First-principles data

formula & symmetry & case & functional & remark & result & measured \\
\hline
tetragonal C2 Mg1 & P4₂/mnm & (100)-oriented surface, 3.9 Å thick & DFT-HSE06 & - & average nearest-neighbor distance 1.538 Å; film thickness measured between the outermost atomic centers 2.876 Å; shortest interatomic contact 1.252 Å & - \\
rhombohedral Ag1 Au1 La1 Pd1 & R3m & (112̄0)-oriented surface, 11.5 Å thick & r2SCAN+SOC & - & average DOS within approximately ±0.2 eV of the Fermi level 0.415 states/eV per atom & - \\
MgZn5O6 & P-4m2 & neutral H interstitial, 48-atom cell & DFT-r2SCAN & - & greatest distance moved by any host atom 0.366 Å & - \\
triclinic Ge7 S3 Se1 Te3 & P1 & Al_Ge (next to 1 S and 2 Se), site fraction 1/14 & DFT (LDA) & doubtful: it includes the strain energy of another functional's geometry & ΔE_sub -0.44 eV & - \\
BaRh2B2 & I4/mmm & - & DFT-r2SCAN & - & average DOS within approximately ±0.2 eV of the Fermi level 0.235 states/eV per atom & - \\
trigonal Ag1 Cl6 Cs1 Te1 & P312 & (112̄0)-oriented surface, 10.4 Å thick & DFT-HSE06 & - & conduction band minimum below the vacuum level 4.25 eV & - \\
monoclinic Mo3 Ta1 W1 & Cm & (010)-oriented surface, 6.7 Å thick & PET-OMAD-S (machine-learned potential) & - & surface energy γ 3.14 J/m^2 & - \\
monoclinic Cd1 Mg3 Se6 Zn2 & Cm & P_Se (site 2 of 6), site fraction 1/18 & mBJ & - & M_tot per cell 1 μ_B; largest single-site spin moment (m_max) 0.334 μ_B & - \\
Mg2NiBr6 & C2/m & sheet, 1 layer & rVV10 & - & magnetization M 0.22 μ_B/atom & - \\
VPt3 & Pm-3m & - & WC & - & magnetization M 0.32 μ_B/atom & saturation moment per atom = 0.025 μB (4.2 K, high-field magnetization to 150 kOe) \\
trigonal La1 Ni1 Pt4 & P3̄1m & Ir_Pt (6-fold site), site fraction 1/24 & DFT-r2SCAN & - & a-axis length 5.386 Å; c-axis lattice parameter 8.451 Å; average distance from the dopant site to its 6 nearest neighbors 2.689 Å; relative change in volume per atom -0.190 % & - \\
orthorhombic Pb3 Se1 Sn2 Te4 & Imm2 & (100)-oriented surface, 8.9 Å thick & HISS & - & calculated minimum direct band gap 1.071 eV & - \\
trigonal F6 Nb1 Rb2 & P3̄m1 & O_F, doped with 8.33% oxygen & DFT-r2SCAN & - & average DOS within approximately ±0.4 eV of the Fermi level 0.593 states/eV per atom & - \\
monoclinic Co1 Ni2 Pt3 & C2/m & (100)-oriented surface, 6.5 Å thick & rev-vdW-DF2 & - & average DOS within approximately ±0.2 eV of the Fermi level 1.543 states/eV per atom; degree of spin polarisation around E_F -65.15 %; largest single-site spin moment (m_max) 2.008 μ_B & - \\
orthorhombic C3 Mo1 Y3 & Cmcm & - & DFT-HSE06 & - & E_f -0.43 eV atom⁻¹ & - \\
BiBO3 & P21/c & - & DFT-HSE06 & - & calculated minimum direct band gap 4.407 eV & - \\
KNa2P & Fm-3m & (110) surface, 12.7 Å film & DFT (LDA) & doubtful: it includes the strain energy of another functional's geometry & surface energy γ 0.57 J/m^2 & - \\
Co5NiAg2 & Cm & In substituting for Ag (next to 2 Ag and 11 Co), 1 in 6 & DFT-HSE06 & doubtful: it includes the strain energy of another functional's geometry & ΔE_sub -0.87 eV & - \\
Zr2AuB2 & Cmmm & (110) surface, 6.1 Å film & DFT-HSE06 & - & work function Φ 3.15 eV & - \\
tetragonal Al3 Mg1 Ru2 & P4/mmm & (110)-oriented surface, 8.7 Å thick & DFT (LDA) & - & calculated band gap E_g 0.00 eV & - \\
monoclinic LaTaO₄ & - & Ce_La, site fraction 1/4 & DFT-r2SCAN & - & M_tot per cell 1 μ_B; largest single-site spin moment (m_max) 0.927 μ_B & - \\
tetragonal Nb3 Ni2 & I4/mmm & neutral Ni_Nb (14-fold site), Nb-rich case, periodic cell with 25 atoms & DFT-PBEsol & - & formation enthalpy 0.38 eV & - \\
rock-salt SnSe & Fm3̄m & Co_Sn, doped with 3.7% cobalt & HSE12 & doubtful & calculated widest DOS gap near the Fermi level E_F 0.827 eV; calculated energy separation between the highest filled and lowest empty states 0.827 eV; M_tot per cell 3 μ_B & undoped SnSe (Pnma): band gap = 0.9 eV (approximate) \\
rhombohedral Au6 Ba2 Mg1 Si1 & R3̄m & (101̄0)-oriented surface, 7.8 Å thick & DFT-HSE06 & - & average DOS within approximately ±0.2 eV of the Fermi level 0.294 states/eV per atom & - \\